First-principles data

rVV10 predicts that trigonal Zr4SnSe5Te5 (P3m1, #156) has a mean density of states in a window of roughly ±0.4 eV centred on EF of 0.335 states/eV per atom.

r2SCAN meta-GGA predicts that a neutral Mg vacancy (site 1 of 2) in Mg3Ga (Pmmn) (32-atom cell, Ga-rich) (remark: doubtful: the cell, or its vacuum, may be too small for this result) has a defect formation enthalpy ΔHf of -0.2 eV.

DFT-LDA predicts that the (010) surface of CoSn4 (Ccce) (5.7 Å film) (remark: doubtful) has a mean density of states in a window of roughly ±0.2 eV centred on EF of 0.669 states/eV per atom.

r2SCAN meta-GGA gives monoclinic Mg6SeS5 (Pm, #6) an average volume per atom of 23 Å^3/atom.

r2SCAN meta-GGA gives Pt substituting for Ni in marcasite-type NiSe2 (Pnnm) (1 in 8) a mean density of states in a window of roughly ±0.4 eV centred on EF of 0.641 states/eV per atom.

r2SCAN+rVV10 predicts that Se substituting for P in chalcopyrite ZnGeP2 (I-42d) (1 in 16) has a calculated largest spacing between adjacent energy levels near the Fermi level of 0.925 eV and a calculated energy gap between occupied and unoccupied states of 0.000 eV. In experiments on undoped ZnGeP2 (I-42d), the band gap is 2.0 eV (single crystal, absorption edge and electroreflectance).

r2SCAN meta-GGA gives the tetragonal Ti2Bi (100) surface (I4/mmm, #139) (4.1 Å film) an average nearest-neighbor distance ⟨dNN⟩ of 2.770 Å, a vertical distance between the film's topmost and bottommost nuclei of 3.090 Å and a smallest interatomic separation of 2.732 Å.

r2SCAN+D3(BJ) predicts that a neutral oxygen-site vacancy (site 1 of 3) in monoclinic SrZrGeO5 (C2/c, #15) (32-atom cell, from the pure elements) (remark: doubtful: it includes the strain energy of another functional's geometry) has a defect formation enthalpy ΔHf of 7.3 eV.

HSE06 hybrid DFT gives La2Pd2Pb (P4/mbm) a mean density of states in a window of roughly ±0.4 eV centred on EF of 0.471 states/eV per atom.

r2SCAN meta-GGA predicts that rhombohedral Al2PSb (R3m, #160) has a lattice parameter along the a axis of 4.116 Å and a c-axis length of 40.54 Å.

r2SCAN+SOC predicts that tetragonal W3Mo (I4/mmm, #139) has a mean density of states in a window of roughly ±0.4 eV centred on EF of 0.445 states/eV per atom.

DFT (PBEsol) gives the tetragonal BaMgAu2Zn (100) surface (I-4m2, #119) (6.5 Å film) an E_surf of 0.8 J/m².

HSE06 hybrid DFT gives a (11-20)-oriented slab of LaScSe2 (about 12 Å thick (on the ordered crystal's own axes), with Lu for the outermost La) a calculated energy band gap of 0.0 eV.

HSE06 hybrid DFT predicts that a neutral zirconium-on-titanium antisite defect in a sheet of ZrTi3Te8 (36-atom cell, from the pure elements) (remark: doubtful: it includes the strain energy of another functional's geometry) has a defect formation enthalpy ΔHf of -0.7 eV.

vdW-DF3-opt1 predicts that the (001) surface of CaPdIn2 (Cmcm) (3.9 Å film) has an electron work function of 3.9 eV.

PET-OMat-S+D3(BJ) (machine-learned potential) gives monoclinic TiSnPtS4Se2 (Cm, #8) (remark: doubtful: it relaxed to a cell whose proportions differ from the given one's by over 8%) a Voigt–Reuss–Hill shear modulus of 27.83 GPa, an isotropic Young's modulus in the Voigt–Reuss–Hill (VRH) scheme of 69.13 GPa, a highest Gamma-point phonon wavenumber of the calculated cell of 408.9 cm-1, a Sn2PtS4Se2–Ti2PtS4Se2 mixing energy (Cm endmembers as reference) of 17.23 meV per atom and a Poisson's ratio from the Hill-averaged bulk and shear moduli of 0.242.

HSE06 hybrid DFT gives tetragonal Zr5TiTa2N2 (I4/mmm, #139) (remark: doubtful: the cell and its end members may not have kept one structure) a Ti3TaN–Zr3TaN mixing energy (Pm-3m endmembers as reference) of 17.68 meV per atom.

HSE06 hybrid DFT predicts that orthorhombic Cu2SiS3 (Cmc2_1, #36) has a ΔEf of -0.6 eV per atom.

MACE-MPA-0 (machine-learned potential) gives the orthorhombic ZrNbSb (100) surface (Pnma, #62) (11.0 Å film) an E_surf of 1.9 J/m².

MS1 gives a substitutional silicon impurity at the magnesium site in geikielite (magnesium metatitanate) (1 in 8) (remark: doubtful: it includes the strain energy of another functional's geometry) an energy of substitution of 3.6 eV.

HSE06 hybrid DFT gives monoclinic Cr2Ga2Se3S3 (Cm, #8) a maximum site-projected spin moment of 3.113 μB.

r2SCAN meta-GGA gives trigonal HfNb7Al2C6 (P3m1, #156) a ΔEf of -0.7 eV per atom.

BEEF-vdW gives triclinic Sr6Au9Ag3Al10Cd2 (P1, #1) (middle pair) a mean density of states in a window of roughly ±0.4 eV centred on EF of 0.477 states/eV per atom.

PET-OMAD-S (machine-learned potential) predicts that Ba2SiGeTe6 (P1) has a vt (polycrystal) of 1.170 km s⁻¹ and a Debye temperature (elastic) of 118.5 K.